In the lab, SrSiO3 (C2/c) shows a = 12.305, b = 7.129, c = 10.861 Å (single crystal, single-crystal diffraction, on the paper's own axes). With vdW-DF2, we obtain for α-SrSiO3 (C2/c) a unit cell dimension a of 12.552 Å, a lattice parameter b of 7.272 Å, a lattice parameter c of 11.107 Å and a lattice parameter β of 111.48 degrees.
With r2SCAN0, we obtain for layered perovskite distrontium ruthenate a calculated minimum vertical gap between the valence and conduction bands of 2.55 eV.
Measurements on EuF2 (Fm-3m) find a = 5.836 Å (fluorite). Calculations on fluorite europium(II) fluoride with r²SCAN yield a unit cell dimension a of 5.803 Å.
In experiments on Cl2NbS2 (C2/m), a = 6.278, b = 11.091, c = 6.693 Å (crystal structure determination, on the paper's own axes). Calculations on Cl₂NbS₂ (C2/m) with r2SCAN+D4 yield a unit cell dimension a of 6.277 Å, a lattice parameter b of 11.117 Å, a lattice parameter c of 6.753 Å and a lattice parameter β of 110.88 degrees.
As measured, AgY (Pm-3m) has a = 3.62 Å (CsCl type, 298 K). Calculations on CsCl-type AgY with rev-vdW-DF2 yield a unit cell dimension a of 3.610 Å.
As measured, RbBr (Fm-3m) has a C44 of 3.9 GPa (single crystal, 298 K, adiabatic). Calculations on rocksalt rubidium bromide (Fm3̄m) with BLYP yield a C33 of 22.9 GPa, a C44 of 4.4 GPa and a C66 of 4.4 GPa.
Experiment gives Eu (bcc, Im-3m) a cohesive energy of 43 kcal/mol (atomization enthalpy at 298 K). Calculations on europium (Eu) (Im3̄m) with r²SCAN yield a cohesive energy (E_c) of 2.24 eV atom⁻¹.
Experiment gives NiB (Cmcm) a volume of 8.02 Å³/atom (diffraction). With vdW-DF-cx, we obtain for NiB (Cmcm) a volume of 8.0 Å3/atom.
When Ba2InSbSe5 (Cmc21) is measured, a = 4.305, b = 18.968, c = 13.034 Å (153 K, diffraction, on the paper's own axes). With BEEF-vdW, we obtain for Ba₂InSbSe₅ (Cmc2₁) a unit cell dimension a of 4.375 Å, a lattice parameter b of 19.458 Å and a lattice parameter c of 13.419 Å.
In the lab, ErPt2 (Fd-3m) shows a volume of 18.11 Å³/atom (diffraction). With HSE06+D3, we obtain for C15 ErPt₂ a volume of 17.5 Å3/atom.
With MS2, we obtain for α-lithium iridate (C2/m) (remark: the same as without the splitting, since it is a metal in MS2) a NAC-corrected ω_max at Γ of 627 1/cm.
In experiments on CsGeI3 (R3m), the band gap is 1.51 eV (20 K, band-edge photoluminescence peak). Calculations on rhombohedral cesium germanium iodide (structure from r2SCAN with the rVV10 vdW correction) with QSGW with the vertex yield a calculated minimum vertical gap between the valence and conduction bands of 1.54 eV.
As measured, Ba2TiO4 (P21/c) has a formation enthalpy of -2243 kJ/mol, or -3.321 eV per atom. With r²SCAN, we obtain for barium orthotitanate (Ba₂TiO₄) (P2₁/c) a formation energy of -3.25 eV atom⁻¹.
When FeTe2 (Pnnm) is measured, the formation enthalpy is -17.2 kcal/mol (298 K). Calculations on orthorhombic iron ditelluride with r²SCAN yield a formation energy of -0.07 eV atom⁻¹.
Experiment gives SnS2 (P-3m1) a band gap of 2.28 eV (single crystal, XPS and inverse photoemission). Calculations on 2H-tin disulfide with revPBE (remark: it relaxed far from the starting structure) yield a calculated electronic band gap of 1.61 eV.
In the lab, AgGeYb (P-62m) shows an ordered moment of 1.62 μB (for Yb, neutron diffraction). Calculations on AgGeYb (P6̄2m) with SCAN yield a spin moment at the Yb site of 0.00 μB.